{"formula": "hexagonal Fe3IrZr2", "sg": "P6_3/mmc, No. 194", "xc": "DFT (r2SCAN)", "largest atomic moment [μB]": 2.54, "magnetisation [T]": 0.00, "size of the spin polarisation at Fermi level [%]": 0.00, "lead of parallel spins over the best other order [meV per magnetic atom]": -13}
{"formula": "orthorhombic IrNi2", "sg": "Cmcm, No. 63", "xc": "r2SCAN+rVV10", "remark": "the magnetic order is undecided", "largest atomic moment [μB]": 0.78, "magnetisation [T]": 0.60, "size of the spin polarisation at Fermi level [%]": 29, "lead of parallel spins over the best other order [meV per magnetic atom]": 3}
{"formula": "monoclinic Ni2O7V2", "sg": "C2/m, No. 12", "xc": "r2SCAN+U", "largest atomic moment [μB]": 1.70, "magnetisation [T]": 0.00, "lead of parallel spins over the best other order [meV per magnetic atom]": -1}
{"formula": "2H-BaMnO3", "sg": "P6_3/mmc, No. 194", "xc": "DFT (r2SCAN)", "largest atomic moment [μB]": 2.39, "magnetisation [T]": 0.00, "lead of parallel spins over the best other order [meV per magnetic atom]": -160, "experiment": "ordered moment 1.31 μB (for Mn, 1.7 K, neutron powder diffraction)"}
{"formula": "V72Ge23AsN24", "sg": "Fmm2", "xc": "DFT (r2SCAN)", "remark": "the magnetic order is undecided", "largest atomic moment [μB]": 0.64, "magnetisation [T]": 0.01, "size of the spin polarisation at Fermi level [%]": 0.00}
{"formula": "tetragonal Ni4PdPt3", "sg": "P4/mmm, No. 123", "xc": "DFT (r2SCAN)", "largest atomic moment [μB]": 0.96, "magnetisation [T]": 0.56, "size of the spin polarisation at Fermi level [%]": 68, "lead of parallel spins over the best other order [meV per magnetic atom]": 40}
{"formula": "tetragonal AgBa4", "sg": "P4/nbm, No. 125", "xc": "DFT (r2SCAN)", "largest atomic moment [μB]": 0.08, "magnetisation [T]": 0.00, "size of the spin polarisation at Fermi level [%]": 0.00, "lead of parallel spins over the best other order [meV per magnetic atom]": -14}
{"formula": "orthorhombic CuMgO2", "sg": "Cmme, No. 67", "xc": "r2SCAN+rVV10", "largest atomic moment [μB]": 0.55, "magnetisation [T]": 0.00, "lead of parallel spins over the best other order [meV per magnetic atom]": -96}
{"formula": "Cu3MgFe2O8", "sg": "R-3m", "xc": "r2SCAN+U", "largest atomic moment [μB]": 3.71, "magnetisation [T]": 0.41, "size of the spin polarisation at Fermi level [%]": 100, "lead of parallel spins over the best other order [meV per magnetic atom]": -188}
{"formula": "monoclinic ordered Gd3Ta0.75Nb0.25O7", "sg": "C2/m, No. 12", "xc": "DFT (r2SCAN)", "remark": "the magnetic order is undecided", "largest atomic moment [μB]": 6.88, "magnetisation [T]": 0.55, "lead of parallel spins over the best other order [meV per magnetic atom]": -3}
{"formula": "C15 Fe2Hf", "xc": "DFT (r2SCAN)", "largest atomic moment [μB]": 2.46, "magnetisation [T]": 0.99, "size of the spin polarisation at Fermi level [%]": 5, "lead of parallel spins over the best other order [meV per magnetic atom]": 174, "experiment": "saturation moment per atom 1.12 μB (4.2 K, saturation magnetization)"}
{"formula": "orthorhombic PtS2Y4", "sg": "Cmcm, No. 63", "xc": "r2SCAN+rVV10", "remark": "the magnetic order is undecided", "largest atomic moment [μB]": 0.04, "magnetisation [T]": 0.03, "size of the spin polarisation at Fermi level [%]": 6}
{"formula": "GdCuPb", "sg": "P63/mmc", "xc": "DFT (r2SCAN)", "largest atomic moment [μB]": 7.16, "magnetisation [T]": 0.00, "size of the spin polarisation at Fermi level [%]": 0.00, "lead of parallel spins over the best other order [meV per magnetic atom]": -6}
{"formula": "cubic CoInLa4", "sg": "F-43m, No. 216", "xc": "r2SCAN+rVV10", "remark": "the magnetic order is undecided", "largest atomic moment [μB]": 0.26, "magnetisation [T]": 0.00, "size of the spin polarisation at Fermi level [%]": 8, "lead of parallel spins over the best other order [meV per magnetic atom]": 1}
{"formula": "orthorhombic Ba3IrO5", "sg": "Immm, No. 71", "xc": "DFT (r2SCAN)", "remark": "the magnetic order is undecided", "largest atomic moment [μB]": 0.25, "magnetisation [T]": 0.04, "size of the spin polarisation at Fermi level [%]": 16, "lead of parallel spins over the best other order [meV per magnetic atom]": 0.0}
{"formula": "tetragonal Si3Yb5", "sg": "I4/mcm, No. 140", "xc": "DFT (r2SCAN)", "remark": "the magnetic order is undecided", "largest atomic moment [μB]": 0.18, "magnetisation [T]": 0.03, "size of the spin polarisation at Fermi level [%]": 82, "lead of parallel spins over the best other order [meV per magnetic atom]": 1}